DFT results

According to HSE06@PBE, Mg₄ZrSnSi₂N₈ [P1, No. 1] has a calculated lowest direct band-gap energy E_dir of 4.139 eV.

According to LAK, a sheet of WMoO₆ (both in-plane lattice constants changed by -3%) (remark: doubtful) has a VBM depth below vacuum of 8.1 eV.

At the optB88-vdW level, SnGe₂Sb₂Se₆ [R3m, No. 160] shows an average volume per atom of 28 Å3/atom.

According to rev-vdW-DF2, h-BN [P63/mmc] (-1.6% uniaxial strain along [0001]) has an a-axis length of 2.510 Å, a length of lattice vector c of 6.443 Å, a crystal density of 2.345 g/cm³, a mean nearest-neighbour (NN) spacing of 1.449 Å, a distance from nitrogen to the closest atom in its first coordination shell of 1.449 Å and a longest center-to-vertex distance in the N coordination polyhedron of 1.449 Å. Experiment gives unstrained BN (P63/mmc) a = 2.504, c = 6.66 Å. Experiment gives unstrained BN (hexagonal, P63/mmc) a density of 2.3 g/cm³.

According to PBEsol, CdHgAsI [R3m, No. 160] ((112̄0) in-plane biaxial strain of +2.25%, no out-of-plane cell relaxation) has a calculated band gap of 0.0 eV.

At the rev-vdW-DF2 level, As₂SiWO₈ [Pm, No. 6] shows an average volume per atom of 15 Å3/atom.

At the PBE level, Al₄ZrC₄ [P3̄m1, No. 164] (external pressure of 12 GPa) shows a DOS within ~0.4 eV of E_F of 0.120 states/eV per atom.

At the PBE level, Sc₂InAlN₄ [R3̄m, No. 166] shows a hole effective mass m_h* harmonically averaged over directions of 0.651 m_0.

According to PBEsol, BaCd₂P₂ [P3̄m1, No. 164] has an average volume per atom of 25 Å3/atom.

At the MACE-MPA-0 (machine-learned potential) level, ZrV2N3 [I4/mmm] (remark: doubtful: the cell is unstable against strain in DFT) shows an elastic constant C44 of 17.37 GPa and a Hill-averaged Poisson ratio of 0.380.

According to PBE, ZrWSi2 [Pmmm] has a DOS within ~0.2 eV of E_F of 0.555 states/eV per atom and a ⟨v_F⟩ of 5.475 10⁵ m/s.

At the PBEsol level, orthorhombic Ca2Si [Pnma] (+5.4% shear strain between [100] and [010]) shows a lowest ω_opt(Γ) (< 0 if imaginary) of 92.00 cm-1.

According to PBE, PtPd3Si4 [Pm] (on the lattice of PtNi3Si4) has a mean nearest-neighbour (NN) spacing of 2.372 Å and an average nearest-neighbor distance at the 10-coordinate Pd site of 2.546 Å.

At the r2SCAN+rVV10 level, Sr₃HfTi₂O₉ [P4/mmm, No. 123] (-1.2% uniaxial strain parallel to [001]) shows a calculated lowest direct band-gap energy E_dir of 2.551 eV.

At the PBE level, NbTiSi₄ [F222, No. 22] (same cell size and shape as HfTiSi₄) shows a DOS within ~0.2 eV of E_F of 0.271 states/eV per atom.

At the GLLB-SC level, sodium indate [R3̄m, No. 166] (ε_biax = +1.6% in the (0001) plane) (remark: doubtful) shows a hole effective mass m_h* harmonically averaged over directions of 2.620 m_0.

At the MACE-MPA-0 (machine-learned potential) level, ZnSiBi2 [P4/mmm] shows an average volume per atom of 24 Å3/atom.

At the SevenNet-l3i5 (machine-learned potential) level, Sc₂InGaO₆ [P3̄m1, No. 164] shows an average volume per atom of 13 Å3/atom.

According to SevenNet-l3i5 (machine-learned potential), Ga4Sb3As [P-43m] (+2% uniaxial strain along [001]) has a strain energy E_s of 1.366 meV/atom and a σ_uniaxial (tensile > 0) of 0.795 GPa.

According to PBE, Ca₂BiNbO₆ [I4/m, No. 87] (remark: doubtful: it includes the strain energy of another functional's geometry) has a ΔE_f of -2.3 eV atom⁻¹.

According to PBE, LaTiNO₂ [I2₁2₁2₁, No. 24] has an average volume per atom of 13 Å3/atom.

According to MACE-MPA-0 (machine-learned potential), NiCoPt2 [Cmmm] (+2% biaxial strain in the (010) plane) has a strain energy E_s of 8.267 meV/atom and an average in-plane stress (tensile positive) of 4.763 GPa.

According to PBE+U, VCr2GaO6 [C2] has a magnetic moment per atom of 0.0 μB per atom.

According to LDA, RuNi [P4/mmm] has a lowest ω_opt(Γ) (< 0 if imaginary) of 183.4 cm-1.

According to PBEsol, Cd₄SeTe₃ [P3m1, No. 156] (ε_biax = +2% in the (0001) plane) has a m_e* of 0.05 m_0.

According to PBEsol, CsPbBrCl₂ perovskite [P4/mmm, No. 123] has a m_e* of 0.20 m_0.

According to PET-OMAD-S (machine-learned potential), GeSiC2 [R3m] (+1% biaxial strain in the (11-20) plane) has an average volume per atom of 11 Å3/atom.

According to PBEsol, GeSiO₄ [C222₁, No. 20] (ε_biax = -1% in the (010) plane) has an average volume per atom of 14 Å3/atom.

At the PBE level, Al₃GaSb₂As₂ [Fmm2, No. 42] (remark: doubtful) shows a m_e* of 0.06 m_0.

At the r²SCAN level, Ta2W3VC6 [Cm] (-3% biaxial strain in the (010) plane) shows a longest center-to-vertex distance in the V coordination polyhedron of 2.186 Å and a perpendicular strain ε_⊥ along the (010) normal of 1.203 %.

At the r²SCAN level, SnHfSi₂O₈ [Imm2, No. 44] ((001) in-plane biaxial strain of +1.6%, no out-of-plane cell relaxation) shows a hole effective mass m_h* harmonically averaged over directions of 1.702 m_0 and an average in-plane stress (tensile positive) of 6.745 GPa.

According to PBE+D3, In₂GaN₂As [P3m1, No. 156] (-1% uniaxial strain parallel to [0001]) has an average volume per atom of 18 Å3/atom.